First-principles data

1. ZrHf₂Nb₂N₅ (zirconium hafnium niobium nitride) (Imm2, no. 44): PET-OMat-S (machine-learned potential) (remark: without LO-TO splitting) highest phonon wavenumber at q = 0 (without LO–TO splitting) 531 1/cm
2. HfZrNb₂O₈ (hafnium zirconium niobium oxide) (P2, no. 3): DFT (PBEsol) formation energy -3.05 eV per atom
3. Sb₃InSe₂Te₄, atomically thin sheet, uniaxial strain of +1.5% in the sheet plane, transverse to the shortest primitive vector, no Poisson relaxation: DFT (PBE) average nearest-neighbour interatomic distance 2.917 angstrom, thickness between the outermost atoms 6.966 angstrom, shortest Sb nearest-neighbour distance 2.880 angstrom, distance from Sb to its farthest first-shell neighbor 3.243 angstrom
4. WMoTe₄ (tungsten molybdenum telluride), atomically thin sheet: DFT (PBEsol) theoretical bandgap energy 1.08 eV
5. Ta2O5 (Cmmm), +1.6% uniaxial strain along [100]: r2SCAN meta-GGA lattice parameter a 3.907 angstrom, b 12.95 angstrom, lattice parameter c 3.862 angstrom, calculated density 7.511 g cm⁻³, average nearest-neighbour interatomic distance 1.942 angstrom, shortest O nearest-neighbour distance 1.903 angstrom [lab value: unstrained Ta2O5 (phase not stated): density = 8.2 g/cm³ (printed as specific gravity)]
6. HfS2, sheet, +3% uniaxial strain in its plane, at right angles to a shortest lattice vector, other dimensions held: DFT (PBE) theoretical E_g^dir 1.990 eV
7. hexagonal trisodium bismuthide (P6₃/mmc, no. 194): DFT-LDA atomic volume 28.8 Å3/atom
8. Fe-Co-Pd compound Fe₂CoPd (P4/mmm, no. 123), -3% (001) biaxial strain: r2SCAN meta-GGA net magnetization 2.04 μB/atom
9. NaNbSe₂ (sodium niobium selenide) (P6₃/mmc, no. 194): optB88-vdW theoretical E_g^dir 1.166 eV
10. La₂NiZnSb₄ (lanthanum nickel zinc antimonide) (P4̄m2, no. 115), -2.4% biaxial strain in (110), no Poisson relaxation: revTPSS density of states N(E) averaged over approximately E_F ± 0.2 eV 0.292 states/eV per atom
11. SnSi₃Ge₄ (I4̄2m, no. 121), [001], [110] shear strain component = +1.2%: SevenNet-0 (machine-learned potential) strain energy E_s 0.280 meV atom⁻¹, stress in shear 0.320 GPa
12. Mo4S5Se3 (P3m1), -1% biaxial strain in the (0001) plane: GFN1-xTB (tight binding) (remark: doubtful: it relaxed to a cell whose proportions differ from the given one's by over 8%) atomic volume 18.4 Å3/atom
13. GeSi₅N₈ (Pm, no. 6), +2.25% (001) biaxial strain: GFN1-xTB (tight binding) atomic volume 11.9 Å3/atom
14. magnesium monoxide (P6₃/mmc, no. 194): rSCAN atomic volume 18.0 Å3/atom [lab value: MgO (Fm-3m): volume = 9.33 Å³/atom (diffraction)]
15. zircon lutetium vanadate: r2SCAN meta-GGA maximum site-projected spin moment 0.000 μB
16. ZnB₂CSi (Pmn2₁, no. 31), under 6 GPa: DFT (PBEsol) density of states N(E) averaged over approximately E_F ± 0.2 eV 0.153 states/eV per atom
17. SiH4 (Cmcm): DFT (PBEsol) density of states N(E) averaged over approximately E_F ± 0.2 eV 0.126 states/eV per atom
18. Ga₆Al₂TeSe₇ (P3m1, no. 156), +1% (101̄0) biaxial strain: PBE+D3(BJ) hole effective mass m_h* harmonically averaged over directions 0.272 m_0, strain energy E_s 0.844 meV atom⁻¹, direction-averaged in-plane stress σ_ip (positive for tension) 0.641 GPa
19. Ga₂AsSb (P4̄m2, no. 115): HSE06 hybrid DFT theoretical bandgap energy 0.61 eV [lab value: GaAs0.5Sb0.5 (alloy, F-43m): band gap = 0.81 eV]
20. Al3As2Sb (Imm2): DFT (PBE) min. optical phonon freq. at Γ (imag. as negative) 74.83 1/cm
21. Rb4RuS4 (P-43m): PET-OMat-S (machine-learned potential) VRH shear modulus G 5.96 GPa, E_Hill 14.98 GPa, c11 19.88 GPa, c12 5.50 GPa, c44 5.25 GPa, Poisson's ratio from the Hill-averaged bulk and shear moduli 0.257
22. InGaPSb (P3m1), +1.6% biaxial strain in the (0001) plane: WC theoretical bandgap energy 0.00 eV
23. Cs₂NaFeF₆ (cesium sodium iron fluoride) (Fm3̄m, no. 225), -1.5% (001) biaxial strain: DFT (PBEsol) maximum site-projected spin moment 4.114 μB, strain energy E_s 1.952 meV atom⁻¹, direction-averaged in-plane stress σ_ip (positive for tension) -1.064 GPa
24. KNa2AsO4 (I-42m): DFT (PBEsol) min. optical phonon freq. at Γ (imag. as negative) 106.9 1/cm, average high-frequency dielectric constant 2.618, n_∞ (orientational average) 1.618, extraordinary minus ordinary refractive index 0.009
25. W₃Mo₅N₈ (tungsten molybdenum nitride) (P3̄m1, no. 164), -3% [11̄00] uniaxial strain: DFT (PBEsol) atomic volume 9.8 Å3/atom
26. Sc₂AlIn₃N₆ (scandium aluminum indium nitride) (P1, no. 1), -0.75% (010) biaxial strain: DFT (PBE) theoretical bandgap energy 1.69 eV
27. hexagonal diamond elemental silicon: r2SCAN meta-GGA VRH shear modulus G 68.43 GPa, E_Hill 166.3 GPa, relative energy (diamond lattice taken as zero) 13.32 meV atom⁻¹, Poisson's ratio from the Hill-averaged bulk and shear moduli 0.215, empirically estimated Vickers hardness 10.33 GPa [lab value: Si (Fd-3m): shear modulus = 68.1 GPa (isotropic-solid value), Young's modulus = 163 GPa (single crystal, listed for {111} crack plane), Poisson's ratio = 0.23 (polycrystal); Si (cubic, Fd-3m): Knoop hardness = 1150 kgf/mm² (298 K)]
28. In₄S₃Se₃ (P2/m, no. 10), -1.5% (001) biaxial strain: HSE06+D3(BJ)-ATM theoretical E_g^dir 1.037 eV
29. Ir₆TiSi₂ (iridium titanium silicide) (P6̄, no. 174), under 9 GPa: DFT (PBEsol) lattice parameter a 6.281 angstrom, lattice parameter c 3.624 angstrom, calculated density 16.86 g cm⁻³, average nearest-neighbour interatomic distance 2.419 angstrom, average distance from the Ir site to its first coordination shell 2.649 angstrom
30. Eu₆O₄Cl₃Br (Pmn2₁, no. 31): PBE+U lattice parameter a 6.116 angstrom, b 11.74 angstrom, lattice parameter c 10.20 angstrom
31. Ca₂OF₂ (Cmmm, no. 65): DFT (PBE) theoretical bandgap energy 3.02 eV
32. rock-salt magnesium monosulfide: GW (G0W0 from PBE) theoretical bandgap energy 4.28 eV